Within r²SCAN, ScOF [Fddd] is found to have a theoretical least direct gap of 5.32 eV.
NaSi2H [P3m1] was studied in r²SCAN, where its theoretical least direct gap equals 2.21 eV.
Zn(OH)2 [P-3m1] was studied in HSE06, where its theoretical least direct gap equals 4.90 eV.
Ba2WS4Cl2 [C2] was studied in HSE06, where its theoretical least direct gap equals 2.92 eV.
Within HSE06, InBr [Fm-3m] is found to have a theoretical least direct gap of 1.77 eV and a theoretical band gap with spin-orbit coupling of 1.74 eV. Experimentally, InBr (Cmcm) has a smallest direct gap of 2.33 eV (2 K, polarised reflection) and a band gap of 2.13 eV (an indirect exciton gap, at 2 K, by wavelength-modulated absorption, on a single crystal).
Within HSE06+D3, alpha-CuGaO2 is found to have a theoretical least direct gap of 3.96 eV, a density of 6.41 g/cm³ and an energy above competing phases of -9 meV/atom. In experiments on it, the density is 6.034 g/cm³ (X-ray). In experiments on CuGaO2 (Pna21), the band gap is 1.47 eV (powder, diffuse reflectance absorption edge).
Cs8Nb2O9 [P-1] was studied in r²SCAN, where its theoretical least direct gap equals 2.26 eV.
YO(NO3) [Pcca] was studied in HSE06, where its theoretical least direct gap equals 4.58 eV.
Li3NbO4 [P2/c] was studied in r2SCAN+rVV10, where its theoretical least direct gap equals 4.46 eV.
CsScTe2 [R-3m] was studied in HSE06, where its theoretical least direct gap equals 2.15 eV.
Within r²SCAN, Zn3S2Cl2 [Pm] is found to have a theoretical least direct gap of 2.34 eV.
α-quartz SiO2 [P3221] was studied in HSE06, where its theoretical least direct gap equals 8.15 eV. Experiment gives SiO2 (P42/mnm) an optical gap of 8.75 eV (single crystal, 290 K, optical absorption threshold).
Re3TeSe4 [P-1] was studied in HSE06, where its theoretical least direct gap equals 0.54 eV.
Cs9Sb2I3 [P-3m1] was studied in HSE06, where its theoretical least direct gap equals 0.33 eV.
TiSnO4 [Cmmm] was studied in HSE06, where its theoretical least direct gap equals 3.43 eV.
SrSnAs2 [I4/mcm] was studied in r2SCANh, where its theoretical least direct gap equals 1.24 eV and its density equals 5.64 g/cm³.
Within r²SCAN, Ba5Ta2Sb2O15 [P-3m1] is found to have a theoretical least direct gap of 1.78 eV.
Within r²SCAN, Cs2NiF6 [Fm-3m] is found to have a theoretical least direct gap of 2.65 eV.
RaBaO2 [Fd-3m] was studied in HSE06, where its theoretical least direct gap equals 3.19 eV.
Within HSE06, Rb2PtBr4 [P4/mmm] is found to have a theoretical least direct gap of 2.92 eV.
Sr2YSbO6 [C2/m] was studied in HSE06, where its theoretical least direct gap equals 5.81 eV.
ordered GaSe0.5S0.5 [P-3m1] was studied in HSE06, where its theoretical least direct gap equals 2.28 eV.
Within HSE06, TlSbF6 [R-3] is found to have a theoretical least direct gap of 5.89 eV.
KLaBe4N4 [P4/nbm] was studied in HSE06, where its theoretical least direct gap equals 3.10 eV.